HfTi2VO8 (Immm, no. 71) by r²SCAN → lattice constant a 5.999 Å, lattice constant b 6.550 Å, lattice constant c 6.595 Å, density 5.808 g/cm^3, nearest-neighbor distance averaged over all atoms 1.942 Å, shortest interatomic distance 1.902 Å
fluorite-type CoSi2 (Fm-3m), Re substituting for Si, 1 in 16 by r²SCAN → lattice constant a 5.342 Å, mean dopant–neighbour distance over the 4 closest atoms 2.297 Å, relative change in mean atomic volume 1.518 %
wolframite nickel(II) tungstate, Fe_W, 1/4 substitution by r²SCAN (remark: not the ground state) → lattice constant a 4.494 Å, lattice constant b 5.556 Å, lattice constant c 4.875 Å, mean dopant–neighbour distance over the 6 closest atoms 1.897 Å, relative change in mean atomic volume -4.305 %
osmium disilicide (Cmce, no. 64), Rh_Os (site 2 of 2), 1/8 substitution by r²SCAN → lattice constant a 10.22 Å, lattice constant b 8.118 Å, lattice constant c 8.222 Å, mean dopant–neighbour distance over the 8 closest atoms 2.487 Å, relative change in mean atomic volume 0.635 %
Sr2TiO3F2 (P4/nmm, no. 129) by HSE06 → lattice constant a 3.773 Å, lattice constant c 15.78 Å, density 4.569 g/cm^3, nearest-neighbor distance averaged over all atoms 2.152 Å, shortest interatomic distance 1.735 Å [expt.: a = 3.804, c = 15.51 Å (X-ray and neutron powder diffraction)]
CoPtPdCu (P4mm, no. 99), Fe_Co, 1/8 substitution by r²SCAN → lattice constant a 2.735 Å, lattice constant c 7.143 Å, mean dopant–neighbour distance over the 12 closest atoms 2.662 Å, relative change in mean atomic volume 0.431 %
Sn3GeO8 (Pmmm), P substituting for O (site 4 of 4), 1 in 16 by r²SCAN → lattice constant a 3.211 Å, lattice constant b 6.537 Å, lattice constant c 7.161 Å, mean dopant–neighbour distance over the 3 closest atoms 2.172 Å, relative change in mean atomic volume 9.141 %
Cu3AsS4 (P-43m, no. 215), Sn_As, 1/4 substitution by r²SCAN → lattice constant a 5.278 Å, mean dopant–neighbour distance over the 4 closest atoms 2.435 Å, relative change in mean atomic volume 1.252 %